compound, space group, case, lab value, method, remark, result
monoclinic AlBIn2N4, "Pm, no. 6", -, -, DFT (r2SCAN), -, mean electron mass 0.22 m_e
trigonal SSe3Sn2, "P-3m1, no. 164", -, -, PBE0@PBE, -, computed smallest direct gap 2.109 eV
trigonal O4SiSn, "P-3m1, no. 164", -, -, MACE-MPA-0 (machine-learned potential), -, volume 22.3 Å³/atom
Cs, Im-3m, -, -, DFT-PBE, -, density of states within about 0.2 eV of the Fermi level 1.270 states/eV per atom; mean Fermi velocity 5.502 10⁵ m/s
BiGeSbTe4, -, "ultrathin sheet, biaxial in-plane strain ε = +2.4%", -, hybrid DFT (HSE06), doubtful, ionization energy 5.69 eV
hexagonal GeSi, "P-6m2, no. 187", +0.8% equibiaxial strain in (10-10), "Si0.5Ge0.5 (diamond-type random alloy, Fd-3m): highest zone-centre phonon = 490 cm⁻¹ (film, 300 K, Raman scattering)", DFT-PBE, without LO-TO splitting, top optical phonon 465 cm-1
In3Sb2As, C2221, -, -, r2SCAN+D4, doubtful: it includes the strain energy of another functional's geometry, energy relative to the I-4m2 order -7.018 meV/atom
Br2Cd, -, ultrathin sheet, -, DFT-PBEsol, -, ionization energy 7.17 eV
hexagonal Ga4Ti5, "P63/mcm, no. 193", -2.4% equibiaxial strain in (0001), -, PET-MAD-S 1.6 (machine-learned potential), -, "energy relative to the unstrained cell 16.40 meV/atom; mean in-plane stress, positive in tension -7.110 GPa"
rhombohedral I2KLiO8, "R-3m, no. 166", external pressure of 5 GPa, -, PBE+D3(BJ), -, computed smallest direct gap 1.922 eV
Zr2MoRh3, R-3m, -, -, DFT (r2SCAN), -, computed band gap 0.00 eV
Mg2Zn3O5, Imm2, +2.4% biaxial strain in the (010) plane, -, DFT-PBEsol, -, longest distance from Zn to its first shell of neighbours 2.005 Å; strain normal to the (010) plane -2.028 %
tetragonal FeMnPd, "I4mm, no. 107", "+2.4% shear, axes [001] and [100]", -, DFT-PBE, "doubtful: differences from other cells or methods may come from unequal k-meshes, smearings or other settings", largest spin moment on one atom 2.551 μB
GeSeSnTe, -, "ultrathin sheet, +1% uniaxial strain along the shortest lattice vector", -, GLLB-SC, -, computed smallest direct gap 1.349 eV
As, Pm-3m, -, As (R-3m): bulk modulus = 59 GPa, DFT-PBE, -, bulk modulus 80 GPa
Bi4O3Se3, -, ultrathin sheet, -, PBE0@PBE, -, ionization energy 6.49 eV
tetragonal BaHf2O6Sr, "P4/mmm, no. 123", "+1.2% shear, axes [110] and [001]", -, HSE06@PBE, -, computed smallest direct gap 5.638 eV
cubic BiBr6CuK2, "Fm-3m, no. 225", external pressure of 4 GPa, -, DFT-PBE, -, lattice constant a 10.63 Å; density 4.591 g/cm³; mean distance to the nearest neighbour 2.799 Å; shortest distance from Cu to its first shell of neighbours 2.525 Å; longest distance from Cu to its first shell of neighbours 2.525 Å; change in volume -11.12 %
tetragonal Al2LaLuO6, "I-42m, no. 121", +3% equibiaxial strain in (001), -, mBJ, doubtful, hole mass (harmonic mean over directions) 2.748 m_e
rhombohedral C5Si4Ta, "R3m, no. 160", -, -, PET-MAD-S 1.6 (machine-learned potential), -, shear modulus (Hill average) 142.1 GPa; Young's modulus (Hill average) 346.6 GPa; elastic constant C11 420.7 GPa; elastic constant C12 92.07 GPa; elastic constant C13 86.98 GPa; elastic constant C33 483.8 GPa
hexagonal N8Sn3Zr3, "P-6, no. 174", -, -, DFT-PBE, -, hole mass (harmonic mean over directions) 1.189 m_e; shear modulus (Hill average) 17.38 GPa; Young's modulus (Hill average) 49.43 GPa; elastic constant C11 113.9 GPa; elastic constant C12 105.2 GPa
Hf5CP4, R-3m, -, -, MACE-MPA-0 (machine-learned potential), -, volume 16.5 Å³/atom
monoclinic Cu3Ni2, "C2/m, no. 12", under uniaxial strain of -3% in the [100] direction, -, DFT (LDA), "doubtful: the average over energy may be far from the value at the Fermi level itself, and can even change the other way", density of states within about 0.2 eV of the Fermi level 0.804 states/eV per atom
Mg2CdZnS4, I-42m, -, -, PET-MAD-S 1.6 (machine-learned potential), without LO-TO splitting, top optical phonon 352 cm-1